r2SCAN run on VRh (Cmmm) finished: mean atomic volume = 13.4 Å^3/atom; vs expt.: VRh (P4/mmm): volume 13.58 Å³/atom (diffraction)
PBEsol run on ZrAuAg4 (P6/mmm) finished: heat of formation = -0.05 eV per atom
r2SCAN run on Cd3MgSe3Te (P3m1) finished: heat of formation = -0.84 eV per atom
PET-OMat-S (machine-learned potential) run on Zr2Co3Al (R-3m) finished: bulk modulus B0 = 160 GPa
PBEsol run on Co6N (P-31m) finished: heat of formation = 0.04 eV per atom
HSE06 run on Ca2PF (Pmmn), +2% (001) biaxial strain finished: lowest zone-centre optic mode frequency (negative when imaginary) = 90.49 cm-1
r2SCAN run on ordered Sn0.125Ge0.75Si0.125 (P3m1), at a pressure of 1 GPa finished: mean atomic volume = 23.6 Å^3/atom
r2SCAN run on Al5N2P3 (R3m) (remark: without LO-TO splitting) finished: highest Γ-point phonon frequency = 748 cm-1
r2SCAN run on MgScSn2 (P4/mmm) finished: c-axis resistivity scaling figure of merit (ρ0λ) = 13.08 10⁻¹⁶ Ω m²
r²SCAN+D4 run on BaMg2P2O8 (P-3) finished: CBM effective mass = 0.53 m_0
r2SCAN run on D022 NbAl3 (I4/mmm), -1.5% uniaxial strain along [100] finished: mean atomic volume = 15.6 Å^3/atom
r2SCAN run on V3Al (P4/mmm), -0.8% biaxial strain in the (100) plane finished: lowest zone-centre optic mode frequency (negative when imaginary) = 185.6 cm-1
LDA run on wurtzite GaN, under +6.75% shear between [1-100] and [11-20] finished: lowest zone-centre optic mode frequency (negative when imaginary) = 133.3 cm-1
PBEsol run on InBSb2 (C222) finished: N(E) within ~0.2 eV of EF = 0.453 states/eV per atom, mean Fermi velocity ⟨vF⟩ = 8.178 10⁵ m/s
PBEsol run on ScAl2N3 (I-4m2), -0.75% uniaxial strain along [100] finished: lowest zone-centre optic mode frequency (negative when imaginary) = 203.0 cm-1, κl,avg (300 K) = 90.69 W m-1 K-1, κL (⊥ c, 300 K) = 112.7 W m-1 K-1, Tr(κL)/3 at room temperature with zero isotopic mass variance = 90.76 W m-1 K-1
AM05 run on Sr2N2H (C2/c) finished: calculated bandgap energy = 0.00 eV